Formula, Symmetry, Functional, Result, measured
BiCdO2I, P2_1/m, r2SCAN+rVV10, splitting of the top two valence bands 0.25 eV, -
Y2RuGe, Amm2, DFT-r2SCAN, "plasma frequency 2.94 eV; v_F,rms 3.98 ×10⁵ m/s; ρλ 23.9 ×10⁻¹⁶ Ω m²; plasma frequency along the direction where it is lowest 2.13 eV; maximum plasma frequency 3.34 eV; resistivity scaling figure of merit ρλ for the best axis 19.0 ×10⁻¹⁶ Ω m²", -
GePO3F, P21/c, r2SCAN+rVV10, pressure coefficient of the band gap dE_g/dP -88.5 meV/GPa; calculated slope of E_g versus the natural logarithm of volume 1.51 eV; calculated volume deformation potential of the minimum direct band gap 1.51 eV; K 17.0 GPa, -
FeAlIrO6, P-31c, r2SCAN+U, V_zz at the Fe nucleus -0.21 ×10²¹ V/m²; Fe-site field-gradient asymmetry parameter 0.00; V_zz at the Al nucleus 0.14 ×10²¹ V/m²; Al-site field-gradient asymmetry parameter 0.00; magnitude of the Al quadrupole coupling constant 0.499 MHz; highest pure quadrupole resonance frequency of aluminum 0.150 MHz, -
C6H4N2O, P2_1/c, r2SCAN+rVV10, calculated bandgap energy 2.63 eV, -
V5Fe4Ru, P4/mmm, DFT-r2SCAN, volume-normalized absorption cross section of a small nanosphere in water (400–700 nm) 9.5 μm²/μm³; volume-normalized absorption cross section of a small nanosphere in water (700–1350 nm) 5.4 μm²/μm³, -
TlBe2VF8, R-3, r2SCAN+U, magnetization M 0.17 μB per atom, -
Ba2VF6, P2_1/c, r2SCAN+U, opposite-spin valence band edge below the VBM 4.89 eV; spin splitting between the conduction band edges 0.14 eV, -
Ba5Ag2In, I4/mcm, DFT-r2SCAN, atomic volume 42.1 Å^3/atom, -
Sr2NiUO6, P21/c, r2SCAN+U, average Bader volume of Sr 16.3 Å³; average Bader volume of Ni 8.9 Å³; average Bader volume of U 13.7 Å³; average Bader volume of O 13.5 Å³, -
Sr3Ti2MoO9, C2/m, r2SCAN+U, magnetization M 0.00 μB per atom, -
CrTe5, P2/m, r2SCAN+rVV10, average Bader volume of Cr 12.5 Å³; average Bader volume of Te 32.5 Å³, -
Rb3CoRh2S6, C2/m, DFT-r2SCAN, 3p orbital population per S atom (occupied states) 4.7; mean energy of the filled sulfur 3p states measured from the valence band edge -3.12 eV, -
BaTm2CuO5, Pnma, DFT-r2SCAN, atomic volume 13.1 Å^3/atom, volume = 13.39 Å³/atom (diffraction)
MgTiV(PO4)3, Cc, r2SCAN+U, enthalpy of formation -2.77 eV/atom, -
C14H10O6U, C2/m, r2SCAN+rVV10, electron effective mass along c 14 m_0, -
LaNiBi, F-43m, DFT-r2SCAN, single-crystal elastic constant C11 173 GPa; single-crystal elastic constant C12 28.5 GPa; single-crystal elastic constant C44 26.6 GPa, -
Rb2TeF7, C2/c, DFT-r2SCAN, electron effective mass m_n* (density of states) 12 m_0; effective density of states for electrons at T = 300 K 1e+21 per cm³; E(next same-spin CB) − E(lowest CB) 4.24 eV; hole effective mass m_h* 14 m_0; hole DOS mass m_dh 17 m_0; effective density of states in the valence band at 300 K 1.8e+21 per cm³, -
LiAc3Ti2O9, P-3m1, DFT-r2SCAN, V_zz at the Li nucleus -0.073 ×10²¹ V/m²; Li-site field-gradient asymmetry parameter 0.00; magnitude of the Li quadrupole coupling constant 0.070 MHz; highest pure quadrupole resonance frequency of lithium 0.035 MHz; V_zz at the Ti nucleus 0.45 ×10²¹ V/m²; Ti-site field-gradient asymmetry parameter 0.00, -
Sc7BBr12, R-3, r2SCAN+rVV10, 3d orbital population per Sc atom (occupied states) 1.7; mean energy of the filled scandium 3d states measured from the valence band edge -3.03 eV; 2p orbital population per B atom (occupied states) 2.8; mean energy of the filled boron 2p states measured from the valence band edge -1.94 eV; 4p orbital population per Br atom (occupied states) 5.4; mean energy of the filled bromine 4p states measured from the valence band edge -5.08 eV, -
CsMnCl3·2H2O, Pcca, r2SCAN+U, elastic shear modulus 8.9 GPa; Young's modulus 23.1 GPa; transverse contraction ratio 0.30; density 2.89 g/cm^3; K 18.3 GPa; universal elastic anisotropy index 0.93, density = 2.89 g/cm³ (X-ray density)
MoO2F, Cm, r2SCAN+U, density 4.20 g/cm^3, -
SrY3Ru, Pmma, DFT-r2SCAN, atomic volume 32.7 Å^3/atom, -
Mg3AsP, P2_1/m, r2SCAN+rVV10, b-axis electron effective mass 0.18 m_0; electron effective mass perpendicular to the bc plane 0.91 m_0; electron effective mass along c 2.0 m_0, -